{"formula": "SrPt4O8 (strontium platinum oxide)", "sg": "#166", "xc": "CHGNet 0.3.0 (machine-learned potential)", "lowest ω_opt(Γ) (< 0 if imaginary) [cm^-1]": -69.92}
{"formula": "In2Pb5", "sg": "R-3m", "xc": "LDA", "cell volume per atom [Å³/atom]": 28.6}
{"formula": "Co3PdNi4", "sg": "Cm", "xc": "PBEsol+DMFT", "maximum dynamically screened moment of a d shell in the paramagnetic state [μB]": 1.205, "largest instantaneous d-electron local moment [μB]": 1.741, "quasiparticle mass enhancement 1/Z": 2.727}
{"formula": "Cu3CdSn2O6 (copper cadmium tin oxide)", "sg": "#99", "xc": "rev-vdW-DF2", "ΔHf [eV per atom]": -0.88}
{"formula": "FeGaI6 (iron gallium iodide)", "sg": "#8", "xc": "PBEsol+SOC", "magnetic moment per atom [μB per atom]": 0.61}
{"formula": "In2Si2O7", "sg": "#12", "case": "at 3 gigapascals", "xc": "PET-OMat-S (machine-learned potential)", "cell volume per atom [Å³/atom]": 12.2, "experiment": "In2Si2O7 (C2/m) at ambient pressure: volume = 11.89 Å³/atom (300 K, diffraction)"}
{"formula": "Sr2Pt6Si (strontium platinum silicide)", "sg": "#12", "xc": "SCAN+rVV10", "theoretical E_gap [eV]": 0.00}
{"formula": "CO2", "sg": "#60", "xc": "HSE06+D3", "lattice constant c [angstrom]": 5.962, "ρ [g cm⁻³]": 1.563, "mean NN distance [angstrom]": 1.162, "experiment": "CO2 (solid, Pa-3): density = 1.56 g/cm³ (solid)"}